Simulation summary

SrBi2O6 (space group P-31m) / r2SCAN+rVV10 / volume 16 Å^3/atom; vs measured: volume 15.77 Å³/atom (diffraction)
tetragonal NaBi (space group No. 123) / r2SCAN / net magnetization 0.0 μB per atom